Calculated properties

We ran LDA on CsO8RbS2Sr in R3m (at the lattice parameters of CsRbSrSe2O8) and found that its calculated band gap is 5.04 eV.
We ran HSE06 on InN7Sc6 in R-3 and found that its calculated band gap is 1.70 eV.
When BrCaI2K in P1 (biaxially strained by +1% in the (001) plane) is calculated with HSE06, the calculated band gap is 5.06 eV.
In experiments on unstrained Se (P3121), the band gap is 1.74 eV. When trigonal Se in P3121 (-2% biaxial strain in the (10-10) plane) is calculated with HSE06+D3(BJ), the calculated band gap is 1.73 eV.
When AuC2K in P4/mmm is calculated with rSCAN, the calculated band gap is 2.08 eV.
When magnesium cyanamide (MgCN2) in P6_3/mmc (external pressure of 4.5 GPa) is calculated with r2SCAN, the calculated band gap is 4.06 eV.
We ran HSE06 on CaCu2Hf in P4/mmm and found that its calculated band gap is 0.00 eV.
When BiK3O9Ta2 in P-3m1 is calculated with HISS, the calculated band gap is 4.27 eV.
When AlHO3Sr2 in I4mm (external pressure of 3 GPa) is calculated with HSE06, the calculated band gap is 5.29 eV.
Experimentally, unstrained OsB2 (Pmmn) has a band gap of 0 eV (a metal, no gap). When orthorhombic osmium diboride in Pmmn (+2% (001) biaxial strain, out-of-plane dimension fixed) is calculated with HSE06, the calculated band gap is 0.00 eV.
As measured, unstrained InS (β, orthorhombic, Pnnm) has a band gap of 2.07 eV (indirect). We ran N12 on InS in Pnnm (-1% biaxial strain in the (100) plane) and found that its calculated band gap is 1.83 eV.
When HgF in I4/mmm (at 2 GPa) is calculated with revM06, the calculated band gap is 3.43 eV.